HSE06@PBE predicts that Li2GaAlO4 in C2221 (+2% biaxial strain in the (001) plane) has a calculated energy gap of 5.39 eV. PBE gives Ca2WMoO8 in C2 (+1% biaxial strain in the (010) plane) (remark: doubtful) an electron effective mass of 4.69 m_e. PET-OMat-S (machine-learned potential) gives C15 CaPd2 in Fd-3m a cell volume per atom of 19.3 Å³ per atom. LDA gives GaAlN2 in P2/m (remark: doubtful: it includes the strain energy of another functional's geometry) a ΔEf of -0.95 eV atom⁻¹. HSE06@PBE predicts that Pb2SbNbO6 in Amm2 (-1.2% biaxial strain in the (001) plane) has a calculated energy gap of 0.45 eV. PBEsol gives In6Se7 in P21/m (+1.6% uniaxial strain along [010], other dimensions held) a ΔE vs. the undeformed cell of 1.468 meV/atom and a uniaxial tensile stress (negative in compression) of 1.188 GPa. PBE predicts that TaNbSe5 in I4mm has a cell volume per atom of 40.0 Å³ per atom. LDA predicts that WMoS2Se2 in Pm (remark: doubtful) has an electron effective mass of 0.52 m_e. rev-vdW-DF2 gives GeBiSb3Te7 in P3m1 (-2.4% uniaxial strain along [1-100]) a length of lattice vector a of 4.256 Å, a unit-cell parameter c of 23.91 Å, a density ρ of 6.721 g/cm^3, a ⟨dNN⟩ of 3.022 Å, a shortest Sb–neighbor distance in the first coordination shell of 3.005 Å and a longest Sb–neighbour distance in the first coordination sphere of 3.194 Å. SevenNet-0 (machine-learned potential) predicts that Ir2NiCuAl8 in C222 has a Hill shear modulus of 12.12 GPa, a Hill-averaged Young's modulus of 34.99 GPa, a Poisson's ratio νH in the Hill approximation of 0.443, a polycrystalline longitudinal sound velocity of 4.278 km s⁻¹, a shear sound speed (polycrystalline) of 1.365 km s⁻¹ and an elastic Debye temperature θD of 186.1 K. SevenNet-l3i5 (machine-learned potential) gives Cd3Zn2S5 in I4/mmm a cell volume per atom of 19.3 Å³ per atom. PBE predicts that V2Co9Ni12C6 in Fm-3m has a magnetization M of 0.17 Bohr magnetons per atom. HSE06@PBE predicts that orthorhombic germanium monosulfide in Pnma (+2% uniaxial strain along [010]) has a calculated energy gap of 1.66 eV. In experiments on unstrained GeS (Pnma), the band gap is 1.59 eV (single crystal, room-temperature absorption). LDA predicts that cubic scandium nitride (-1.2% uniaxial strain along [110]) has a DOS near EF (about ±0.2 eV) of 0.037 states/eV per atom, a ΔE vs. the undeformed cell of 2.189 meV/atom and a uniaxial tensile stress (negative in compression) of -5.131 GPa. PBE predicts that GaAl2As3 in I-4m2 (+2% biaxial strain in the (001) plane) has an εzz (z normal to the (001) plane) of -1.869 %. PBE predicts that Al4P3As in Amm2 has a polycrystalline longitudinal sound velocity of 7.226 km s⁻¹, a shear sound speed (polycrystalline) of 4.123 km s⁻¹ and an elastic Debye temperature θD of 490.7 K. LDA predicts that TaTi3Si4 in Pmmm (remark: doubtful: it includes the strain energy of another functional's geometry) has a ΔEf of -0.55 eV atom⁻¹. r2SCAN gives VNbS4 in Pmma a DOS near EF (about ±0.4 eV) of 0.535 states/eV per atom. PBE predicts that GaY2As3 in Cmcm (at 6 GPa) has a calculated energy gap of 0.00 eV. PBEsol gives TaNb2N3 in P-6m2 a length of lattice vector a of 2.930 Å, a unit-cell parameter c of 8.584 Å, a density ρ of 10.64 g/cm^3 and a ⟨dNN⟩ of 2.212 Å. r2SCAN gives NaNi2SbO4 in P4/nmm a largest atomic spin magnetic moment of 1.340 μB. MACE-MPA-0+D3(BJ) (machine-learned potential) predicts that TlSbO2 in P4mm (-2.25% biaxial strain in the (001) plane) (remark: doubtful: it relaxed to a cell whose proportions differ from the given one's by over 8%) has a cell volume per atom of 20.0 Å³ per atom. GFN1-xTB (tight binding) gives InGa5Al2N8 in Cm a cell volume per atom of 13.3 Å³ per atom. PBEsol gives orthorhombic potassium niobate (started as Amm2) a cell volume per atom of 12.8 Å³ per atom. As measured, it has a volume of 12.94 Å³/atom (diffraction). CHGNet 0.3.0 (machine-learned potential) gives HfZrSe4 in P4/mmm a cell volume per atom of 23.6 Å³ per atom. PBE+D3(BJ) gives BiVS4 in P-6m2 (+0.8% uniaxial strain along [11-20]) a cell volume per atom of 20.1 Å³ per atom. PBE gives a 2D sheet of tungsten diselenide (on the lattice of WS2) an electron affinity of 3.48 eV. PET-OMat-S+D3(BJ) (machine-learned potential) predicts that LiLaSb2O7 in I-4m2 (-3% biaxial strain in the (001) plane) has a cell volume per atom of 13.5 Å³ per atom. PBEsol predicts that Ti3GeO8 in Cm (remark: doubtful) has an electron effective mass of 0.85 m_e. PET-OMat-S (machine-learned potential) gives Fe3O4 in Fd-3m (+1.6% biaxial strain in the (110) plane) (remark: not the ground state) a ΔE vs. the undeformed cell of 4.668 meV/atom and an average in-plane stress (σxx + σyy)/2 (tensile > 0) of 4.043 GPa. HSE06@PBE predicts that a 2D sheet of antimony(III) telluride (+1.6% uniaxial strain along a shortest lattice vector) has an electron affinity of 4.28 eV. LDA predicts that TiCrC2 in P4/mmm (remark: doubtful) has a DOS near EF (about ±0.2 eV) of 0.635 states/eV per atom and a mean Fermi velocity ⟨vF⟩ of 3.545 10⁵ m/s.